First-principles data

Crystal, Symmetry, Case, Functional, Remark, Result, experiment
Al3 Co4 Hf1, #229, -, DFT (PBE), -, average DOS within approximately ±0.2 eV of the Fermi level 0.514 states/eV per atom; spin polarization P close to the Fermi level 48.35 %; maximum atom-resolved spin moment 0.305 Bohr magnetons, -
B2 Cd1 Li1, #187, external pressure of 6 GPa, revTPSS, -, average DOS within approximately ±0.2 eV of the Fermi level 0.214 states/eV per atom; ⟨v_F⟩ 8.923 10⁵ m/s, -
SnCuO2, -, "sheet, -0.8% uniaxial strain along a shortest lattice vector", DFT (PBE), doubtful, average DOS within approximately ±0.2 eV of the Fermi level 0.234 states/eV per atom, -
Re1 S1 Se1, #160, fixed HfSSe cell, DFT (PBEsol), -, average DOS within approximately ±0.2 eV of the Fermi level 0.557 states/eV per atom; ⟨v_F⟩ 3.381 10⁵ m/s, -
HfZrSiGe, Pm, +2% biaxial strain in the (001) plane, DFT (LDA), -, average DOS within approximately ±0.2 eV of the Fermi level 0.308 states/eV per atom, -
Cd1 Cu2 O4 Sn1, #164, -, DFT (PBE), "doubtful: the average over energy may be far from the value at the Fermi level itself, and can even change the other way", average DOS within approximately ±0.2 eV of the Fermi level 0.600 states/eV per atom, -
Te, #221, "ε_biax = +1.5% in the (110) plane, all other strains zero", DFT (PBEsol), -, average DOS within approximately ±0.2 eV of the Fermi level 0.591 states/eV per atom; energy relative to the unstrained structure 5.407 meV/atom; mean biaxial stress (tension positive) 1.814 GPa, -
Hf3 Ni1 Si4, #6, +1.5% biaxial strain parallel to (010), DFT (PBEsol), -, average DOS within approximately ±0.2 eV of the Fermi level 0.496 states/eV per atom; energy relative to the unstrained structure 4.268 meV/atom; mean biaxial stress (tension positive) 2.659 GPa, -
C1 Ge1 Si1 Sn1, #156, -3% biaxial strain parallel to (0001), DFT (PBEsol), -, average DOS within approximately ±0.2 eV of the Fermi level 0.108 states/eV per atom; energy relative to the unstrained structure 26.70 meV/atom; mean biaxial stress (tension positive) -7.978 GPa, -
TaNbP2, P4/mmm, -, DFT (r2SCAN), doubtful, average DOS within approximately ±0.2 eV of the Fermi level 0.685 states/eV per atom; ⟨v_F⟩ 6.523 10⁵ m/s, -
HfTa2C2Si, P3m1, -, LDA+SOC, -, average DOS within approximately ±0.2 eV of the Fermi level 0.424 states/eV per atom, -
Rh2Cu, I4/mcm, -, DFT (PBE), -, average DOS within approximately ±0.2 eV of the Fermi level 1.382 states/eV per atom; spin polarization P close to the Fermi level -12.90 %; maximum atom-resolved spin moment 0.831 Bohr magnetons, -
ordered CdS0.5Se0.5, #166, -1.6% biaxial strain parallel to (0001), DFT (PBEsol), "doubtful: the average over energy may be far from the value at the Fermi level itself, and can even change the other way", average DOS within approximately ±0.2 eV of the Fermi level 0.133 states/eV per atom, -
MgCdSi, I-4m2, -, DFT (r2SCAN), -, average DOS within approximately ±0.2 eV of the Fermi level 0.448 states/eV per atom; ⟨v_F⟩ 7.044 10⁵ m/s, -
Ge1 Si1 Ti1, #22, [001] axis strained uniaxially by +1.5%, DFT (PBE), -, average DOS within approximately ±0.2 eV of the Fermi level 0.391 states/eV per atom; longitudinal stress in uniaxial tension (+) or compression (−) 4.759 GPa, -
CsCl-type FeAl, -, external pressure of 2.5 GPa, DFT (LDA), -, average DOS within approximately ±0.2 eV of the Fermi level 1.048 states/eV per atom; ⟨v_F⟩ 3.279 10⁵ m/s; spin polarization P close to the Fermi level -73.88 %; maximum atom-resolved spin moment 0.791 Bohr magnetons, FeAl (Pm-3m) at ambient pressure: ordered moment 0 μB (for Fe)
Bi2 F2 Nb1 Sb1, #187, -, MS2, -, average DOS within approximately ±0.2 eV of the Fermi level 0.433 states/eV per atom, -
Pb2SnNbO6, P4/mmm, -, LAK, -, average DOS within approximately ±0.2 eV of the Fermi level 0.364 states/eV per atom, -
CsCl-type LiAg, -, -, DFT (PBEsol), -, average DOS within approximately ±0.2 eV of the Fermi level 0.301 states/eV per atom, -
ordered Zr0.25Ti0.75Si, #47, -, DFT (PBEsol), -, average DOS within approximately ±0.2 eV of the Fermi level 0.554 states/eV per atom, -
Ru, Im-3m, -, revPBE+SOC, -, average DOS within approximately ±0.2 eV of the Fermi level 1.922 states/eV per atom; ⟨v_F⟩ 3.643 10⁵ m/s, -
tetragonal CrB, I41/amd, "-1.5% uniaxial strain along [100], other dimensions held", DFT (PBE), -, average DOS within approximately ±0.2 eV of the Fermi level 0.500 states/eV per atom, -
Co2 Mn3 Ni1, #123, -, PW91, -, average DOS within approximately ±0.2 eV of the Fermi level 0.785 states/eV per atom; spin polarization P close to the Fermi level 59.54 %; maximum atom-resolved spin moment 3.223 Bohr magnetons, -
2H-NbS2, #194, external pressure of 2 GPa, GFN1-xTB (tight binding), -, average DOS within approximately ±0.2 eV of the Fermi level 1.402 states/eV per atom, -
Au1 Co1 Hf1 La1, #38, -, LAK, -, average DOS within approximately ±0.2 eV of the Fermi level 0.735 states/eV per atom; ⟨v_F⟩ 3.633 10⁵ m/s, -
Nb1 S4 Sc1, #10, -, PBE+D3(BJ), -, average DOS within approximately ±0.2 eV of the Fermi level 0.133 states/eV per atom, -
VMoGeSi3, Amm2, at 4.5 GPa, DFT (r2SCAN), -, average DOS within approximately ±0.2 eV of the Fermi level 0.338 states/eV per atom, -
C1 Hf2 O1, #166, -, DFT (LDA), -, average DOS within approximately ±0.2 eV of the Fermi level 0.253 states/eV per atom; ⟨v_F⟩ 7.656 10⁵ m/s, -
Fe1 Mn1, #221, external pressure of 10 GPa, DFT (PBEsol), -, average DOS within approximately ±0.2 eV of the Fermi level 1.058 states/eV per atom; ⟨v_F⟩ 3.287 10⁵ m/s; spin polarization P close to the Fermi level 47.26 %, -
C3 Ge1 Si3 Sn1, #25, "uniaxial [100] strain of +3%, laterally clamped", PBE+D3(BJ), -, average DOS within approximately ±0.2 eV of the Fermi level 0.149 states/eV per atom, -
As2 Au1 Y1, #129, -, DFT (PBE), -, average DOS within approximately ±0.2 eV of the Fermi level 0.323 states/eV per atom, -
ZrCl3, P63/mcm, +2% biaxial strain in the (11-20) plane, DFT (PBEsol), doubtful, average DOS within approximately ±0.2 eV of the Fermi level 0.425 states/eV per atom, -